Simulation summary

formula	symmetry	system	experimental value	method	remark	result
Y₅Ni₂Sn	Fmmm	neutral tin-on-nickel antisite (Sn(Ni)), 32-atom supercell	-	DFT-LDA	-	density of states within about 0.4 eV of the Fermi level 1.041 states/eV per atom
TaRuAu	I4mm	(100) surface, 13.2 Å film	-	MGGAC	-	work function 4.08 eV
Pd2CuIn	P3m1	(11-20) surface, 7.3 Å film	-	HSE06 hybrid DFT	-	computed band gap 0.00 eV
Sr₂PdZn	R3m	-	-	DFT (PBEsol)	-	computed band gap 0.00 eV
Ba₂AgO₄	I4/mmm	(100) surface plane, film thickness 10.3 Å	-	MS-PBEl	-	density of states within about 0.2 eV of the Fermi level 0.418 states/eV per atom
MnAg8	I4/mmm	-	-	r2SCAN meta-GGA	-	density of states within about 0.4 eV of the Fermi level 0.323 states/eV per atom; spin polarisation near the Fermi level -20.60 %; largest spin moment on one atom 4.276 μB
rhombohedral potassium niobate	-	-	-	r2SCAN meta-GGA	-	computed widest gap near the Fermi level 2.718 eV; computed gap between filled and empty levels 2.718 eV
zirconium tetrachloride	P2/c	-	volume 27.82 Å³/atom (diffraction)	PET-OMat-S+D3(BJ) (machine-learned potential)	-	volume 27.7 Å³ per atom
MnP-type RhSb	-	(001) surface plane, film thickness 9.5 Å	-	HSE06 hybrid DFT	doubtful	work function 4.79 eV
SrMg₄Ge₃	P4/mmm	neutral germanium vacancy (V(Ge)) (8-fold site), supercell size: 32 atoms, reference: pure elements	-	DFT (PBEsol)	-	defect formation energy 2.00 eV
Hf2Zr7	P-62m	(10-10) surface, 7.5 Å film	-	r2SCAN+SOC	doubtful: it includes the strain energy of another functional's geometry	surface energy 1.87 J/m²
perovskite YGaO₃	Pnma	substitutional barium on the yttrium site (Ba(Y)), on 1 of 8 sublattice sites	-	HSE06 hybrid DFT	doubtful: it includes the strain energy of another functional's geometry	substitution energy 6.16 eV